Crystal; Space group; System; expt.; Method; V/N [Å³/atom]
K2Ba2Pt; R-3m, rhombohedral; -; -; r2SCAN meta-GGA; 57.0
LiHg2AlCl6; P1, triclinic; -; -; r2SCAN+rVV10; 25.4
BiCuS2; R-3m, rhombohedral; -; BiCuS2 (Pnma): volume 21.85 Å³/atom (diffraction); HSE06 hybrid DFT; 20.1
Ca4ICl3F4; P4mm, tetragonal; -; -; vdW-DF3-opt2; 19.5
ZrO(OH)2·6H2O; Pm, monoclinic; without spin polarization; -; r2SCAN+rVV10; 8.6
KTl2; Fd-3m, cubic; -; -; r2SCAN meta-GGA; 33.7
1T'-TaTe2; -; -; volume 26.32 Å³/atom (diffraction); r2SCAN meta-GGA; 27.8
Ca2TiSiO6; P2_1/c, monoclinic; -; Ca2TiSiO6 (Fm-3m): volume 10.17 Å³/atom (diffraction); r2SCAN meta-GGA; 10.1